PBEsol run on calcium indate (space group #227), -2.4% equibiaxial strain in (001) finished: lowest zone-centre optic mode frequency (negative when imaginary) = 85.22 cm⁻¹
HSE06 run on BeAg2PbTe4 (space group I-42m) finished: enthalpy of formation = -0.20 eV atom⁻¹
r²SCAN run on K3Ta2BiO9 (space group P-3m1), +0.75% biaxial strain in the (0001) plane finished: ΔE vs. the undeformed cell = 1.513 meV/atom, mean in-plane normal stress in the tension-positive convention = 2.425 GPa
PET-MAD-S 1.6 (machine-learned potential) run on Mg6Pd2Cu (space group P-3m1) finished: enthalpy of formation = -0.34 eV atom⁻¹
rMS-RPBEl run on ZrNbN2 (space group #123), shear strain of +1.12% between the [110] and [001] directions finished: DOS near E_F (about ±0.2 eV) = 0.443 states/eV per atom, ⟨v_F⟩ = 8.392 10⁵ m/s, ΔE vs. the undeformed cell = 0.430 meV/atom, tangential stress = 1.105 GPa
HSE06 run on W3Te4 (space group #176) finished: calculated VBM–CBM gap = 0.00 eV
MACE-MPA-0 (machine-learned potential) run on Ni4Al3In5 (space group P-43m) finished: enthalpy of formation = -0.19 eV atom⁻¹
r²SCAN run on spinel ZnGa2O4 (space group Fd-3m), -1.5% uniaxial strain along [111], other dimensions held finished: lowest zone-centre optic mode frequency (negative when imaginary) = 132.4 cm⁻¹, ε_∞ (isotropic average) = 3.818, directionally averaged long-wavelength refractive index = 1.954, n_e − n_o = -0.011; vs expt.: unstrained ZnGa2O4 (Fd-3m): electronic permittivity 3.78 (single crystal, infrared ellipsometry); unstrained ZnGa2O4 (spinel, Fd-3m): refractive index 1.936 (single crystal, at 800 nm, ellipsometry)
r2SCAN+D3(BJ) run on Ga4TeSeS2 (space group #8), -1% equibiaxial strain in (100) finished: ΔE vs. the undeformed cell = 1.889 meV/atom, mean in-plane normal stress in the tension-positive convention = -1.235 GPa
PBEsol run on antifluorite Rh2As finished: calculated VBM–CBM gap = 0.00 eV
PBEsol run on InBPSb (space group #160), -1.5% [0001] uniaxial strain, lateral dimensions fixed finished: calculated VBM–CBM gap = 0.45 eV
AM05 run on Rh2ZnIn (space group #123) finished: enthalpy of formation = -0.40 eV atom⁻¹